With SevenNet-l3i5+D3(BJ) (machine-learned potential), we obtain for Ca2VCrF10 (P-1) (external pressure of 6 GPa) a volume of 12 Å³ per atom.
Calculations on BaAu2Al2 (I4/mmm) (external pressure of 0.5 GPa) with r²SCAN yield a density of 8.374 g/cm³, a mean distance to the nearest neighbour of 2.804 Å and a shortest distance from Au to another atom of 2.619 Å.
Calculations on MgSc3Au2 (P4/mmm) with LDA (VWN) yield a density of states within about 0.2 eV of the Fermi level of 0.988 states/eV per atom.
With HSE06, we obtain for IrPd5Si3 (I-4m2) a theoretical band gap of 0.0 eV.
With WC, we obtain for CoPd2 (I4/mmm) a net magnetic moment of 0.9 μB per atom.
Calculations on WMn4Al (F-43m) with HSE06 yield a theoretical band gap of 0.0 eV.
With HSE12, we obtain for Ge3SeTe2 (Pmmn) a theoretical band gap of 0.7 eV.
Calculations on Ca2AgBiS4 (P2/m) with PBEsol yield a transverse speed of sound in a polycrystal of 2.440 km/s and an elastic Debye temperature of 289.3 K.
With PBEsol, we obtain for beta-nickel monoaluminide a longitudinal speed of sound in a polycrystal of 6.783 km/s, a transverse speed of sound in a polycrystal of 3.591 km/s and an elastic Debye temperature of 525.3 K.
With MGGAC, we obtain for V3Cr3Sb2 (R32) (remark: doubtful: a missing or small moment may come from starting with too little spin, or none) a density of states within about 0.2 eV of the Fermi level of 0.769 states/eV per atom.
Calculations on FePdAs (P4/nmm) (in the FePdP lattice) with revTPSS yield a net magnetic moment of 0.3 μB per atom.
With HSE12s, we obtain for HgAl2Po4 (I-4) (+3% biaxial strain in the (001) plane) a theoretical smallest direct gap of 0.815 eV.
Calculations on MnAu2Sn (Fm-3m) (-1.5% uniaxial strain along [111]) with MS2 yield a net magnetic moment of 1.1 μB per atom.
Measurements on unstrained Fe3Ga (Fm-3m) find an ordered moment of 1.7 μB (for Fe). With PBEsol, we obtain for D019 Fe3Ga (+1.5% isotropic strain within the (0001) plane) a density of states within about 0.2 eV of the Fermi level of 0.710 states/eV per atom, a spin polarisation near the Fermi level of -3.54 %, a largest spin moment on one atom of 2.172 μB, a magnetocrystalline anisotropy (positive for an easy axis) of -0.166 meV/atom, a magnetocrystalline anisotropy per volume (positive for an easy axis) of -2.249 MJ/m³ and an orbital moment of the most magnetic element of 0.051 μB.
Calculations on Sc2ZrPd (P4/mmm) with PET-OMAD-S (machine-learned potential) yield a shear modulus (Hill average) of 32.17 GPa, a Young's modulus (Hill average) of 85.19 GPa, an elastic constant C11 of 124.8 GPa, an elastic constant C12 of 60.04 GPa, an elastic constant C13 of 70.59 GPa and an elastic constant C33 of 85.14 GPa.
With LDA, we obtain for Ti3S4Te2 (P-3m1) (on the lattice of Hf3S4Te2) a theoretical band gap of 0.0 eV.